First-principles data

ordered InP₀.₂₅Sb₀.₇₅ (Cm, no. 8) by PET-OMAD-S (machine-learned potential) => volume 32.1 Å³/atom
ordered Sn₀.₅Ge₀.₅ (P3m1, no. 156), (0001) in-plane biaxial strain of +1% by DFT (LDA) => volume 28.6 Å³/atom
CuScO2 (P4/mmm) by PBEsol+U => volume 10.1 Å³/atom; vs experimental value: CuScO2 (P63/mmc): volume = 12.79 Å³/atom (250 K, diffraction)
ordered Ga₀.₇₅Al₀.₂₅P₀.₇₅As₀.₂₅ (R3m, no. 160), (11-20) in-plane biaxial strain of -1.5% by GFN1-xTB (tight binding) => volume 21.9 Å³/atom